First-principles data

Compound & Symmetry & System & Functional & Result & observed \\
\hline
double perovskite Sr$_2$AlTaO$_6$ & No. 225 & - & PBEsol & ε(0) 25.8 & static permittivity 11.78 (cubic, ordered) \\
TlSnBr3 & R-3 & on the lattice of TlSnCl3 & rVV10 & average distance from each atom to its closest neighbor 2.959 angstrom; average distance from the Br site to the atoms in its nearest-neighbour shell 2.908 angstrom & - \\
NbMoCo$_6$ & No. 123 & - & PBEsol+SOC & density of states N(E) averaged over approximately E$_F$ ± 0.2 eV 1.051 states/eV per atom; maximum site-projected spin moment 1.031 μ_B; maximum on-site orbital magnetic moment (absolute value) 0.053 μ_B & - \\
zinc-blende BP & F-43m & +2% uniaxial strain along [110] & optPBE-vdW & atomic volume 12.1 Å³ per atom & unstrained BP (F-43m): volume 11.77 Å³/atom (diffraction) \\